When epsilon-titanium(II) hydride in No. 139 is calculated with LDA (VWN), the N(E) within ~0.2 eV of E_F is 0.409 states/eV per atom.
We ran DFT-PBEsol on PbGaSnH in No. 156 and found that its mass per unit volume is 8.063 g/cm³, its average nearest-neighbor distance is 2.170 Å, its a is 4.440 Å, its unit-cell parameter c is 4.785 Å and its mean bond length between the Pb site and its 3 nearest neighbours is 2.566 Å.
When RbO₃F in No. 160 is calculated with SevenNet-l3i5+D3(BJ) (machine-learned potential), the E_form is -0.32 eV per atom.
When NiPtAl in No. 107 is calculated with PET-OMat-S (machine-learned potential), the E_form is -0.64 eV per atom.
We ran EAM (force field) on L12 TiPd₃ and found that its min. optical phonon freq. at Γ (imag. as negative) is 121.6 cm^-1.
When Mo (molybdenum) in No. 229 is calculated with SevenNet-l3i5 (machine-learned potential), the volume per atom is 15.9 Å³/atom. Experimentally, it has a volume of 15.58 Å³/atom (diffraction).
When NiCu in R-3m (on the lattice of PtCu) is calculated with DFT (LDA) (remark: doubtful), the N(E) within ~0.2 eV of E_F is 1.086 states/eV per atom and the spin polarisation near the Fermi level is -47.01 %.
When cubic indium monophosphide in No. 216 (under uniaxial strain of +1.2% in the [111] direction) is calculated with DFT-PBE, the calculated energy band gap is 0.37 eV. Measurements on unstrained InP (cubic (-43m), F-43m) find a band gap of 1.35 eV.
We ran DFT-PBEsol on SrAlSiH in No. 156 and found that its volume per atom is 18.4 Å³/atom.
When WMoCuAl₅ in No. 123 is calculated with DFT-PBEsol, the bulk modulus is 160 GPa.
We ran DFT (r2SCAN) on NbTaMo in No. 107 and found that its phonon-limited in-plane resistivity ρ_ab at 300 K is 9.983 μΩ-cm, its phonon-induced electrical resistivity in the c direction at 300 K is 16.96 μΩ-cm, its electron-phonon coupling strength λ is 0.539 and its mean free path l_e of conduction electrons at 300 K is 6.908 nm.
We ran DFT-PBEsol on Ta in Im-3m (-0.75% biaxial strain in the (001) plane) and found that its N(E) within ~0.2 eV of E_F is 1.298 states/eV per atom, its avg. Fermi velocity v_F is 6.155 10⁵ m/s, its intraband plasma frequency ω_p (isotropic average) is 9.145 eV, its intraband plasma energy for polarisation parallel to the basal plane is 9.215 eV, its c-axis Drude plasma frequency is 9.005 eV and its bulk resistivity × MFP, directional mean is 4.111 10⁻¹⁶ Ω m². Experiment gives unstrained Ta (Im-3m) a plasma energy of 7.2 eV (295 K, Drude fit) and a plasma energy of 6.2 eV.
We ran rSCAN on ordered Cd₀.₅Zn₀.₅Se in No. 156 and found that its calculated energy band gap is 1.20 eV. In experiments on Cd0.5Zn0.5Se (alloy, F-43m), the band gap is 2.1 eV (experimental value quoted from Adachi's 2009 compilation).
We ran DFT-PBEsol on L12 Ni3Ge in Pm-3m and found that its bulk modulus is 217 GPa.
When Lu₂HfB₆ in No. 166 is calculated with DFT-PBE, the N(E) within ~0.4 eV of E_F is 0.231 states/eV per atom.
When PdCuSnSb in No. 156 is calculated with DFT (r2SCAN) (remark: without LO-TO splitting), the ω_max(Γ) is 216 cm^-1.
When wurtzite zinc monoxide in No. 186 (6 GPa) is calculated with HSE06@PBE, the calculated energy band gap is 2.68 eV. When ZnO (P63mc) at ambient pressure is measured, the band gap is 3.35 eV (300 K).
We ran GFN1-xTB (tight binding) on CuAu-ordered Ga2PAs in P-4m2 (+2.25% biaxial strain in the (001) plane) and found that its energy relative to the unstrained structure is 6.404 meV/atom and its average of the two in-plane principal stresses (tension taken as positive) is 1.951 GPa.
When anatase titanium(IV) oxide in No. 141 is calculated with DFT-PBE, the volume per atom is 11.7 Å³/atom. Experimentally, TiO2 (I41/amd) has a volume of 12.01 Å³/atom (diffraction).
We ran DFT-PBEsol on zinc-blende ZnSe in F-43m and found that its volume per atom is 22.4 Å³/atom. As measured, it has a volume of 22.55 Å³/atom (diffraction).
When cubic aluminum monophosphide (under uniaxial strain of +1% in the [111] direction) is calculated with HSE06@PBE, the calculated energy band gap is 2.28 eV. Experimentally, unstrained AlP (F-43m) has a band gap of 2.5 eV (4 K, excitonic edge of the indirect gap).
When RhPtAgAl₃ in No. 99 (in the RhPtNiAl₃ lattice) is calculated with PW91, the N(E) within ~0.2 eV of E_F is 0.350 states/eV per atom.
We ran PET-OMAD-S (machine-learned potential) on beta-copper monoiodide in No. 186 and found that its G_VRH is 15.65 GPa, its Hill-averaged Young's modulus is 42.39 GPa, its stiffness matrix element C11 is 69.45 GPa, its stiffness matrix element C12 is 39.13 GPa, its stiffness matrix element C13 is 34.18 GPa and its stiffness matrix element C33 is 83.31 GPa.
When Cu3Au-type NbIr₃ is calculated with DFT-PBE, the E_form is -0.61 eV per atom.
We ran PET-OMat-S (machine-learned potential) on PtNiSi₄ in No. 166 and found that its E_form is -0.36 eV per atom.
We ran DFT-PBEsol on rock-salt calcium monosulfide (biaxial ε_∥ = -0.8%, (111) plane) (remark: without LO-TO splitting) and found that its ω_max(Γ) is 238 cm^-1. In the lab, unstrained CaS (Fm-3m) shows a highest zone-centre phonon of 229 cm⁻¹ (single crystal, infrared reflection).
We ran LAK on GaYN2 in P-4m2 and found that its min. optical phonon freq. at Γ (imag. as negative) is 176.6 cm^-1.
We ran DFT-PBEsol on half-Heusler MgCuSn and found that its bulk modulus is 72 GPa.
We ran DFT-PBEsol on D022 NbAl3 in I4/mmm (at 10 GPa) (remark: doubtful) and found that its N(E) within ~0.2 eV of E_F is 0.120 states/eV per atom and its ρ_0 × λ (∥ c) is 82.45 10⁻¹⁶ Ω m².
We ran PBE+D3(BJ) on SnO₂ (tin(IV) oxide) in No. 164 and found that its stiffness matrix element C33 is 33.73 GPa, its stiffness matrix element C44 is 7.53 GPa and its polycrystalline Poisson's ratio ν (Hill average) is 0.262. In experiments on SnO2 (rutile, P42/mnm), the Poisson's ratio is 0.294 (298 K, Hill average from single-crystal constants, ultrasonic pulse).
When AgGaTe2 in I-42d is calculated with HSE06@PBE, the calculated energy band gap is 1.11 eV. Experimentally, it has a band gap of 1.32 eV.
We ran TPSS on Sr₂ZnN₂ in No. 139 and found that its volume per atom is 19.2 Å³/atom. In the lab, it shows a volume of 19.24 Å³/atom (diffraction).